[PBEsol] Ru3Rh (P63/mmc): volume per atom = 13.4 Å^3/atom
[r2SCAN] KSrV₂O₅F (P4/mmm, No. 123): magnetic moment = 0.00 μ_B/atom
[r2SCAN] V₂Cr₄Ga₃N₃ (I4mm, No. 107): volume per atom = 11.9 Å^3/atom
[r2SCANh] GaAlO₃ (R3c, No. 161): magnetic moment = 0.00 μ_B/atom
[r2SCAN] LaYIn4 (Pmma): formation enthalpy = -0.61 eV/atom
[r2SCAN] lithium gallium selenide(110) surface (Pna2₁, No. 33): E_surf = 0.46 J/m2
[r2SCAN+U+rVV10] AuVCl₆ (R3̄, No. 148): magnetic moment = 0.00 μ_B/atom
[r2SCAN] MnSc2S4 (Fd-3m): volume per atom = 21.3 Å^3/atom; vs experimental value: volume 21.30 Å³/atom (diffraction)